half-Heusler MgCuSb (space group F4̄3m, cubic), +1.5% (001) biaxial strain / PBE / cell volume per atom: 21 Å^3/atom; vs experiment: unstrained MgCuSb (F-43m): volume = 19.55 Å³/atom (diffraction)
BaPbSn₂O₆ (space group Pmm2, orthorhombic), -1% (100) biaxial strain / SevenNet-0 (machine-learned potential) / cell volume per atom: 14 Å^3/atom
calcium bromide (space group Pnnm, orthorhombic), constrained to the CaCl₂ lattice / PBEsol / computed min. direct gap: 4.185 eV
anti-CdCl2-type cesium oxide / r²SCAN / cell volume per atom: 34 Å^3/atom; vs experiment: volume = 33.10 Å³/atom (diffraction)
SiSSe (space group P3m1, trigonal) / PBE+D3(BJ) / bulk modulus B: 45 GPa
O3-NaTiO₂, constrained to the CuTiO₂ lattice / r²SCAN+rVV10 / density of electronic states g(E) within roughly 0.2 eV on either side of the Fermi level: 0.666 states/eV per atom / mean Fermi velocity ⟨v_F⟩: 2.283 10⁵ m/s
ordered Sn₀.₅Ge₀.₅Te (space group R3̄m, rhombohedral), uniaxial [112̄0] strain of -1% / PBEsol / E_strained − E_unstrained: 0.608 meV atom⁻¹ / uniaxial normal stress (compression negative): -0.624 GPa
LuCuNI (space group P3m1, trigonal) / PBE / lowest Γ-point phonon frequency excluding acoustic modes (imaginary reported as negative): 43.82 cm^-1
La₄ZnAs₄O (space group P4̄3m, cubic), +3% biaxial (001) strain at constant perpendicular cell length / r²SCAN+rVV10 / computed E_g: 0.3 eV
ordered Sr₀.₅Ba₀.₅RuO₃ (space group P4/mmm, tetragonal) / PBEsol / cell volume per atom: 12 Å^3/atom
GeSi₂ (space group Imm2, orthorhombic) / GW (G0W0@PBE) / computed E_g: 1.0 eV
NbNiAl2 (space group I-4m2), +2% uniaxial strain along [100], other dimensions held / PBE / ⟨d_NN⟩: 2.717 Å / shortest Ni–neighbor distance in the first coordination shell: 2.717 Å / largest Ni–ligand distance in the first coordination shell: 2.839 Å
Se₂S (space group C2, monoclinic) / LDA (VWN) / computed E_g: 0.8 eV
Cu₅FBr₄ (space group I4/mmm, tetragonal), under an applied pressure of 3 GPa / r²SCAN / mass per unit volume: 6.107 g/cm³ / volumetric strain: -5.462 %
HfZrNbN₃ (space group Imm2, orthorhombic) / LDA / density of electronic states g(E) within roughly 0.2 eV on either side of the Fermi level: 0.331 states/eV per atom
Fe₃Co₂Ni (space group P4/mmm, tetragonal) / PET-OMat-S (machine-learned potential) / elastic stiffness c44: 105.5 GPa / ν_H: 0.397